Computed values

In the lab, CaZn5 (P6/mmm) shows a = 5.371 Å (D2d).
Q: What does GGA-PBEsol give for the Ca-Zn compound CaZn5 (P6/mmm)?
A: The unit-cell parameter a is 5.300 Å, the lattice parameter c is 4.149 Å, the theoretical density is 6.038 g/cm3 and the mean nearest-neighbor separation is 2.658 Å.

Q: What does GGA-PBEsol give for the Ag-Cu-Sn compound Ag3Cu3Sn2 (Amm2) (+1.6% equibiaxial strain in (001))?
A: The unit-cell parameter a is 4.528 Å, the b-axis length is 5.883 Å, the lattice parameter c is 9.829 Å, the theoretical density is 9.534 g/cm3, the mean nearest-neighbor separation is 2.717 Å and the minimum first-shell distance around Ag is 2.730 Å.

Task: estimate the r²SCAN result for ScLuAl2O6 (I-42m).
Answer: unit-cell parameter a 5.132 Å, lattice parameter c 7.279 Å, theoretical density 6.409 g/cm3 and mean nearest-neighbor separation 1.930 Å

Q: What does GGA-PBEsol give for the calcium strontium zirconium oxide CaSrZr2O6 (Amm2)?
A: The unit-cell parameter a is 8.197 Å, the b-axis length is 5.785 Å, the lattice parameter c is 5.955 Å, the theoretical density is 4.777 g/cm3 and the mean nearest-neighbor separation is 2.104 Å.

Q: What does r²SCAN give for Pt2Pd3Ge2Si3 (P3m1)?
A: The unit-cell parameter a is 3.694 Å, the lattice parameter c is 14.29 Å, the theoretical density is 9.234 g/cm3 and the mean nearest-neighbor separation is 2.460 Å.

Task: estimate the r²SCAN result for the indium gallium antimonide In3Ga2Sb5 (Cm).
Answer: unit-cell parameter a 14.95 Å, b-axis length 4.516 Å, lattice parameter c 11.07 Å, theoretical density 5.570 g/cm3, mean nearest-neighbor separation 2.730 Å and β (conventional cell) 119.4 degrees

Q: What does GGA-PBE give for the yttrium scandium nitride YSc2N3 (Immm) (4 GPa)?
A: The unit-cell parameter a is 3.261 Å, the b-axis length is 4.643 Å, the lattice parameter c is 9.806 Å, the theoretical density is 4.941 g/cm3, the mean nearest-neighbor separation is 2.264 Å and the minimum first-shell distance around Y is 2.321 Å.

In experiments on unstrained CoNb3S6 (P6322), the density is 5.14 g/cm³ (X-ray). In experiments on unstrained CoNb3S6 (P6322), a = 5.786, c = 11.902 Å (single crystal, 293 K, single-crystal X-ray diffraction).
Task: estimate the GGA-PBEsol result for the cobalt niobium sulfide CoNb3S6 (P6_322) (-1.5% equibiaxial strain in (0001)).
Answer: unit-cell parameter a 5.597 Å, lattice parameter c 11.52 Å, theoretical density 5.630 g/cm3, mean nearest-neighbor separation 2.317 Å, minimum first-shell distance around S 2.266 Å and longest S–neighbour distance in the first coordination sphere 2.475 Å